| Formula | Space group | System | Method | Result | observed |
|---|---|---|---|---|---|
| monoclinic Ga5AlP5As | #8 | (001) biaxial strain, ε = -1% | LDA | reciprocal of the direction-averaged inverse hole effective mass 0.227 m_0; energy relative to the unstrained structure 2.179 meV per atom; ⟨σ_∥⟩ (tension positive) -1.655 GPa | - |
| tetragonal Si2CGe | #122 | (001) biaxial strain, ε = +1% | GFN1-xTB (tight binding) | calculated direct gap E_g,dir 0.790 eV | - |
| cubic ScPb2TaO6 | - | - | SevenNet-0 (machine-learned potential) | formation energy -2.39 eV atom⁻¹ | - |
| tetragonal MnSn2 (manganese distannide) | #140 | - | PBEsol | a-axis length 6.496 angstrom; lattice parameter c 5.320 angstrom; ρ 8.650 g/cm³; average nearest-neighbor distance 2.732 angstrom; minimum first-shell distance around Sn 2.768 angstrom; longest Sn–X distance (X = first-shell neighbor) 3.434 angstrom | a = 6.66, c = 5.44 Å (CuAl2 type, X-ray diffraction) |
| hexagonal hafnium diboride | - | ε_[0001] = +1.5%, uniaxial | WC | average DOS within approximately ±0.2 eV of the Fermi level 0.092 states/eV per atom | - |
| CdCuPb2O4 | I4mm | - | r²SCAN+rVV10 | average DOS within approximately ±0.4 eV of the Fermi level 0.185 states/eV per atom | - |
| trigonal In3Ga2AlN6 | #156 | - | PBEsol | elastic stiffness constant C33 311.9 GPa; elastic stiffness constant C44 57.39 GPa; ν_VRH 0.305; calculated Vickers hardness (empirical relation) 10.68 GPa; polycrystalline longitudinal sound velocity 6.359 km/s; isotropic aggregate V_S 3.371 km/s | - |
| tetragonal AlZrCN | #123 | (001) biaxial strain, ε = +0.75% | LDA | calculated E_g 0.00 eV | - |
| tetragonal TaP (tantalum phosphide) | #109 | [100]–[001] shear strain: +2.25% | PET-OMAD-S (machine-learned potential) | softest optical mode frequency at q = 0 (negative if unstable) 134.1 cm^-1 | - |
| monoclinic PdNi2 | #15 | - | MACE-MPA-0 (machine-learned potential) | mean atomic volume 12.5 A^3/atom | - |
| α-Sn | Fd-3m | +1.5% biaxial strain in the (001) plane, other dimensions held | PBEsol | average DOS within approximately ±0.2 eV of the Fermi level 0.087 states/eV per atom; energy relative to the unstrained structure 4.272 meV per atom; ⟨σ_∥⟩ (tension positive) 1.266 GPa | - |
| omega-phase titanium | - | - | WC | mean atomic volume 16.5 A^3/atom | Ti (P63/mmc): volume = 17.66 Å³/atom (diffraction) |